Crystal, Space group, System, Theory, Remark, Result, measured
LaTi2Ir2, #139, -, DFT-r2SCAN, -, magnetization M 0.00 Bohr magnetons per atom, -
La2Ni4GeP3, P4mm, -, DFT-r2SCAN, -, shear modulus 67 GPa; tensile modulus 166 GPa, -
NbMn2P12, C2/c, (10-1) surface, DFT-r2SCAN, "on (10−1), with the saddle 0.29 eV below the gas", dissociative adsorption barrier of gas-phase NH3 (r2SCAN) 0.00 eV, -
BaCdO2, #62, -, DFT-HSE06, -, calculated E_g^dir 2.37 eV, -
CaGeF6, #225, (100) face, band alignment in G0W0 (on r2SCAN's bands), -, E_vac − E_VBM at the G0W0 level 13.29 eV; electron affinity χ of the lowest-energy surface from G_0W_0 1.42 eV, -
La27Ir17Au, #1, (101) face, DFT-r2SCAN, -, surface energy 0.78 J m⁻², -
Pd3Au5, #65, (110) face, RPBE, -, surface energy 0.88 J m⁻², -
Bi3RuNb12O36, P1, -, DFT-r2SCAN, the magnetic order is undecided, magnetization M 0.10 Bohr magnetons per atom, -
KCu2AsS3, #2, -, DFT-r2SCAN, -, heat of formation -0.57 eV/atom, -
CaCu2Al, #166, (01-12) face, DFT-r2SCAN, -, surface energy 1.05 J m⁻², -
Sc2Rh6B, Fm-3m, -, r2SCAN+rVV10, -, density ρ 9.53 g/cc; E_hull (compound itself excluded from the hull) -77 meV atom⁻¹; atomization energy per atom 6.32 eV/atom; total density of states (TDOS) at E_F 0.58 per eV per atom, -
MnGa2F6, #15, (010) face, DFT-r2SCAN, -, surface energy 0.39 J m⁻², -
MnTi7O8(SO4)8, P1, -, DFT-HSE06, -, calculated energy band gap 3.06 eV, -
ZrFe2Si2, #139, (001) face, DFT-r2SCAN, -, work function 3.52 eV, -
Li2Y2Zn15, #166, -, DFT-r2SCAN, -, heat of formation -0.30 eV/atom, -
In18TiMo2O36, P1, -, DFT-HSE06, -, calculated energy band gap 2.18 eV, -
NbV3O8, #8, -, r2SCAN+U, -, magnetization M 0.00 Bohr magnetons per atom, -
4H-BaRuO3, P63/mmc, (10-10) surface, DFT-r2SCAN, -, surface energy 0.97 J m⁻², -
Heusler ScNi2Sn, -, -, DFT-r2SCAN, -, heat of formation -0.53 eV/atom, -
KGd(CO3)2, #15, -, an estimate of Ce³⁺'s light (r2SCAN+U ΔSCF and a learned potential's force constants), -, Ce(III) luminescence Stokes shift (est.) 0.34 eV; estimated FWHM of each of the two Ce³⁺ emission bands at 300 K 241 meV, -
DyCu4Hg, F-43m, -, DFT-r2SCAN, -, heat of formation -0.27 eV/atom, -
Ba7ScTa16O48, #8, -, B3LYP, -, density ρ 6.77 g/cc; E_hull (compound itself excluded from the hull) 43 meV atom⁻¹, -
Y5Ga3, #193, -, r2SCAN+rVV10, -, heat of formation -0.59 eV/atom, -
AgGaO2, Pna21, -, DFT-r2SCAN, -, heat of formation -1.32 eV/atom, -
SrSn3Sb4, #62, (001) face, DFT-r2SCAN, "on the Sn side of (001), with the saddle 0.67 eV below the gas", dissociative adsorption barrier of gas-phase H2O (r2SCAN) 0.00 eV, -
h-zirconium ruthenium phosphide, -, -, DFT-r2SCAN, -, volume per atom 15.2 A^3/atom, -
CdSiN2, #26, -, DFT-r2SCAN, -, r2SCAN electronic dielectric constant 5.49, -
olivine-type sodium tetrachlorozincate, -, -, r2SCAN+rVV10, -, heat of formation -1.85 eV/atom, -
pyrophanite (manganese(II) titanate), #148, -, DFT-r2SCAN, -, heat of formation -2.83 eV/atom, "formation enthalpy -2.7998 eV/atom (pyrophanite, 298 K)"
perovskite MnVO3, #62, -, DFT-HSE06, -, heat of formation -2.32 eV/atom, -
BaAl2Si2, #62, -, DFT-r2SCAN, -, heat of formation -0.37 eV/atom, -
α-tellurium dioxide, #92, -, PBEsol with ACBN0's U's, -, calculated ACBN0 band gap 3.84 eV, "band gap 3.58 eV (powder, 295 K, diffuse reflectance)"